Computed values

Q: What does OFR2 give for BaLa2Ga3 in P4/mmm (remark: doubtful: the cell isn't fully relaxed)?
A: The volume is 28 Å³ per atom.

Q: What does OFR2 give for trigonal CoNiCuAl2 intermetallic in P3m1?
A: The computed band gap is 0.0 eV.

Task: estimate the r2SCAN result for In2Ga5As7 in R3m (remark: without LO-TO splitting).
Answer: highest zone-center phonon 275 cm⁻¹

Q: What does HSE06 give for monoclinic PdPt3Ag intermetallic in C2/c?
A: The density of states within about 0.2 eV of the Fermi level is 0.893 states/eV per atom.

Task: estimate the rVV10 result for trigonal Pb2NiF6 (lead nickel fluoride) in P-3 (remark: without LO-TO splitting).
Answer: highest zone-center phonon 400 cm⁻¹

Task: estimate the HSE06 result for orthorhombic Cd2Zn2S3Se in Cmm2 (uniaxially strained by +2.4% along [010]).
Answer: computed smallest direct gap 2.218 eV

Task: estimate the GAM result for HfZr2VN4 in Pmmm.
Answer: density of states within about 0.2 eV of the Fermi level 0.368 states/eV per atom, spin polarisation near the Fermi level 19.75 % and largest spin moment on one atom 1.936 μB

Q: What does rVV10 give for trigonal TeP2O6F2 in P-3 (under biaxial strain of +0.5% in the (0001) plane)?
A: The energy relative to the unstrained cell is 0.106 meV/atom and the mean in-plane stress, positive in tension is 0.231 GPa.

Task: estimate the mTASK result for orthorhombic Sc2S2Se in Immm.
Answer: electron effective mass 0.59 electron masses

Q: What does HSE06+D3 give for rhombohedral Al2PbBr6 (aluminum lead bromide) in R3?
A: The computed smallest direct gap is 3.520 eV.

Q: What does HSE06 give for trigonal Ca2Ni3 intermetallic in P-3m1 (at the lattice parameters of Sr2Ni3)?
A: The computed band gap is 0.0 eV.

Task: estimate the Stillinger-Weber (force field) result for monoclinic Cd2HgSeTe2 in Cm.
Answer: volume 32 Å³ per atom

Task: estimate the r2SCAN result for MgZnSSe in R3m (+1.5% biaxial strain in the (10-10) plane).
Answer: strain normal to the (10-10) plane -1.312 %

Task: estimate the PBEsol result for tetragonal Ta3W2Cu intermetallic in P4/mmm.
Answer: density of states within about 0.2 eV of the Fermi level 0.929 states/eV per atom, shear modulus (Hill average) 69.50 GPa, Young's modulus (Hill average) 189.6 GPa, elastic constant C11 327.8 GPa, elastic constant C12 211.3 GPa and elastic constant C13 172.0 GPa

Task: estimate the HSE06 result for TaNi5 in P-62m (-1.5% uniaxial strain along [0001]).
Answer: volume 11 Å³ per atom

Q: What does HSE06 give for cubic ZrNbAl4 intermetallic in F-43m (under biaxial strain of -0.5% in the (001) plane)?
A: The volume is 16 Å³ per atom.

Task: estimate the HSE06 result for orthorhombic Sc2ZrN (scandium zirconium nitride) in Immm (remark: doubtful: it includes the strain energy of another functional's geometry).
Answer: formation energy -1.0 eV per atom

Task: estimate the PBEsol result for tetragonal ZrNb2CN2 in I4/mmm.
Answer: elastic constant C33 684.0 GPa, elastic constant C44 116.5 GPa, Drude plasma energy (mean over directions) 7.368 eV, Drude plasma energy (in the basal plane) 8.360 eV, Drude plasma energy (along c) 4.805 eV and resistivity times mean free path, ρλ (mean over directions) 7.320 10⁻¹⁶ Ω m²

Q: What does r2SCAN give for monoclinic CuAgB2S2Se2 in C2 (under biaxial strain of -1.6% in the (010) plane)?
A: The static dielectric constant is 10.

Q: What does HSE06 give for hexagonal K4Na2PBi in P-6m2?
A: The density is 2.614 g/cm³, the mean distance to the nearest neighbour is 3.287 Å, the lattice constant a is 5.488 Å, the lattice constant c is 10.77 Å and the mean distance from the Bi site to its 3 nearest neighbours is 3.168 Å.

Q: What does rMS-RPBEl give for cubic W6AlSi (tungsten aluminum silicide) in Pm-3?
A: The density of states within about 0.2 eV of the Fermi level is 0.437 states/eV per atom.

Task: estimate the r2SCAN result for Mg2Cd4SeSTe4 in C2.
Answer: volume 28 Å³ per atom

Task: estimate the PET-OMAD-S (machine-learned potential) result for LuAuGe in P63mc.
Answer: volume 19 Å³ per atom
As measured, it has a volume of 19.68 Å³/atom (diffraction).

Task: estimate the HSE06 result for GdPt5Al2 in I4/mmm.
Answer: magnetic moment 0.9 μB per atom

Q: What does PBEsol give for rock-salt zinc oxide (uniaxially strained by -1% along [111])?
A: The static dielectric constant is 25.
In the lab, unstrained ZnO (wurtzite, P63mc) shows a static permittivity of 9.

Task: estimate the r2SCAN result for monoclinic ordered In0.75Al0.25Sb in Pm (at the lattice parameters of Ga3AlSb4).
Answer: mean distance to the nearest neighbour 2.625 Å and mean distance from the In site to its 4 nearest neighbours 2.696 Å

Task: estimate the HSEsol result for tetragonal Li5AuO2Te in P4/mmm.
Answer: computed band gap 1.8 eV

Q: What does r2SCAN give for tetragonal K2CdSnS4 (potassium cadmium tin sulfide) in I-4 (pressure: 1 GPa)?
A: The volume is 28 Å³ per atom.

Q: What does HSE06 give for Ni3Al2Sn in P-3m1?
A: The computed band gap is 0.0 eV.

Task: estimate the SCAN result for orthorhombic Ir2AuZn3 intermetallic in Cmmm.
Answer: density of states within about 0.2 eV of the Fermi level 0.180 states/eV per atom

Q: What does HSE06 give for tetragonal Mn2CoZn intermetallic in P4mm (pressure: 2.5 GPa)?
A: The density of states within about 0.2 eV of the Fermi level is 0.364 states/eV per atom, the spin polarisation near the Fermi level is -27.67 % and the largest spin moment on one atom is 4.380 μB.

Q: What does r2SCAN give for tetragonal Rh2NiInB (rhodium nickel indium boride) in P4/mmm?
A: The lattice constant a is 4.109 Å, the lattice constant c is 3.887 Å, the density is 9.873 g/cm³ and the mean distance to the nearest neighbour is 2.165 Å.